Computed values

When tetragonal C2 Fe1 Mn7 [P4/mmm, tetragonal] is calculated with MACE-MPA-0 (machine-learned potential), the enthalpy of formation is 0.00 eV per atom.
When cubic Co1 Mo1 Si1 [F-43m, cubic] is calculated with PET-OMat-S (machine-learned potential) (remark: without LO-TO splitting), the highest Γ-point phonon frequency is 318 cm^-1.
When cubic Bi1 Li1 Sn1 [F-43m, cubic] is calculated with PBEsol, the lowest zone-center optical phonon frequency (negative if imaginary) is 98.80 cm^-1.
We ran PET-MAD-S 1.6 (machine-learned potential) on Pb2SbI [P3m1] (remark: without LO-TO splitting) and found that its highest Γ-point phonon frequency is 122 cm^-1.
When rhombohedral Li2 O6 Os1 Ta1 [R3, rhombohedral] (+2.4% biaxial strain in the (0001) plane, other dimensions held) is calculated with PBE, the nearest-neighbor distance averaged over all atoms is 2.005 Å, the distance from lithium to the closest atom in its first coordination shell is 2.109 Å and the longest Li–neighbour distance in the first coordination sphere is 2.114 Å.
We ran PBEsol on α-NaH2N [Fddd] and found that its lowest zone-center optical phonon frequency (negative if imaginary) is -43.23 cm^-1, its orientationally averaged electronic relative permittivity εr,∞ is 2.653 and its zero-frequency electronic refractive index (directional average) is 1.629.
When hexagonal B5 Ga1 N3 P3 [P-6m2, hexagonal] (at 1.5 GPa) is calculated with rev-vdW-DF2, the volumetric strain is -4.597 %.
When monoclinic ordered Cd0.5Hg0.25Zn0.25Se [Cm, monoclinic] (+2% biaxial strain in the (001) plane) is calculated with PBE, the ΔE vs. the undeformed cell is 4.148 meV/atom and the mean in-plane normal stress in the tension-positive convention is 1.156 GPa.
When PbCaHfZrO6 [F-43m] is calculated with HSE06@PBE, the calculated minimum vertical band gap is 4.691 eV.
As measured, PbTiO3 (P4mm) has a formation enthalpy of -1194 kJ/mol (298 K, Kubaschewski's thermochemical tables). When PbTiO3 [Amm2] is calculated with PBEsol, the enthalpy of formation is -2.41 eV per atom.
Experiment gives Cr1 O3 (Ama2) a band gap of 2.0 eV. We ran r2SCAN+D3(BJ) on orthorhombic Cr1 O3 [Ama2, orthorhombic] (remark: doubtful) and found that its calculated band-gap energy is 2.00 eV.
When a freestanding sheet of Bi1 Sb1 Se1 Te2 is calculated with r²SCAN, the enthalpy of formation is -0.25 eV per atom.